Simulation summary

Formula  Symmetry  System  Theory  Result  lab value
Ta3SBr7  Cm, no. 8  -  r²SCAN+rVV10  theoretical density 6.85 g/cm³; decomposition energy ΔE_d (compound minus competing phases) -26 meV/atom; cohesive energy (E_coh) 4.59 eV per atom  -
ZnGaON  Pmc21, no. 26  -  DFT (r2SCAN)  BTE-calculated LTC along the a axis at 300 K using r2SCAN 43.23 W/m·K; phonon thermal conductivity along b at 300 K from r²SCAN Boltzmann transport calculations 32.28 W/m·K; c-axis lattice thermal conductivity at 300 K from the Boltzmann transport equation with r2SCAN 39.21 W/m·K; Λ at κ_cum/κ_L = 0.5 (r2SCAN phonon BTE, 300 K) 218.8 nm; isotopically pure average lattice thermal conductivity at 300 K (r2SCAN, BTE) 39.95 W/m·K; τ_4ph⁻¹/τ_tot⁻¹ for heat-carrying modes (r2SCAN-BTE, T = 300 K) 6.9 %  -
SrMo5O8  P21/c, no. 14  -  DFT (r2SCAN)  Λ at κ_cum/κ_L = 0.5 (r2SCAN phonon BTE, 300 K) 102.4 nm; isotopically pure average lattice thermal conductivity at 300 K (r2SCAN, BTE) 8.85 W/m·K; τ_4ph⁻¹/τ_tot⁻¹ for heat-carrying modes (r2SCAN-BTE, T = 300 K) 3.6 %  -
HfZr5N6  C2/m, no. 12  compare: mixture  DFT (PBEsol)  electronic band gap from the PBE functional revised for solids (PBEsol) 0.00 eV  -
Lu2CdSe4  Fd-3m, no. 227  -  hybrid DFT (HSE06)  computed lowest direct bandgap 1.51 eV  -
CuGaSeS  Cc  temperature: 300, bands: hse06, carriers: electrons, doping: 19  r²SCAN's bands fitted to HSE06's (with spin-orbit coupling)  energy gap E_g of the band structure used, at the HSE06+SOC level 1.73 eV  -
pekovite (SrSi2B2O8)  -  temperature: 300, mass of: Sr, mass: 137.3  Boltzmann equation in the hybrid HSE06, with Sr's mass set to 137.3  proportion of lattice thermal conductivity due to interband phonon tunnelling at 300 K (Boltzmann transport, HSE06, modified mass for one element) 11.55 %; proportion of heat-carrying phonon scattering due to 4-phonon interactions at 300 K (Peierls-Boltzmann equation, HSE06 hybrid functional, one element assigned a different mass) 7.5 %; Λ_50% of κ_L accumulation (300 K, BTE, HSE06, one element's mass changed) 40.6 nm; κ_lat(300 K) along the a axis from the BTE with HSE06 force constants and mass substitution on one element 4.99 W/m·K; lattice thermal conductivity along the b axis at 300 K from the Boltzmann transport equation in HSE06 with the atomic mass of one element changed 5.29 W/m·K; c-axis lattice thermal conductivity κ_l at T = 300 K from Boltzmann transport with the HSE06 hybrid functional and a modified mass for one element 4.24 W/m·K  -
Sr2Mn2Sb2O  P63/mmc, no. 194  -  Meep, on r²SCAN+rVV10 with the gap of HSE06  wire-grid polarizer extinction ratio at 365 nm 25.7 dB; TM transmittance of the wire-grid polarizer at 365 nm 66 %  -
ordered Mg0.5Cd0.5Se  P-4m2, no. 115  (112) surface  DFT (r2SCAN)  surface energy σ 0.45 J/m2  -
Rb2Au3In  Pmma, no. 51  -  DFT (r2SCAN)  shear modulus 18 GPa; elastic modulus 47 GPa  -
Ti2SiN  P63/mmc  -  isotropic Eliashberg theory in r²SCAN  T_c (isotropic Migdal–Eliashberg) 0.0 K  -
AgScSe2  P212121, no. 19  -  AMSET without the carriers' screening of phonons (r²SCAN's bands fitted to HSE06's, with spin-orbit coupling)  POP share of the total hole scattering rate at 600 K (pure crystal) 98 %; best-to-worst-axis S²σ ratio at 600 K from AMSET, at the hole concentration that maximises the best-axis S²σ 2.6; AMSET best-axis power factor S²σ at optimal hole doping at 600 K 5.7 μW/(cm K²); hole conductivity σ_p from AMSET (10¹⁹ holes/cm³, 600 K) 21 S/cm; AMSET carrier mobility at a p-type doping level of 10¹⁹ cm⁻³ and T = 600 K 13 cm2/V·s  -
Sr2W2N5  C2/m  -  hybrid DFT (HSE06)  site magnetic moment (max.) 0.13 μB; magnetization 0.00 T  -
dolomite-type MgSn(BO3)2  -  -  hybrid DFT (HSE06)  mean atomic volume 9.6 Å³/atom  volume 9.55 Å³/atom (diffraction)
Mg2Zn3SeS4  Cm, no. 8  (30-2) surface  r²SCAN+rVV10  surface energy σ 0.70 J/m2  -
RhPd  R-3m, no. 166  -  DFT (PBEsol)  electrical resistivity of a square nanowire 8 nm wide at 300 K 14.2 μΩ cm  -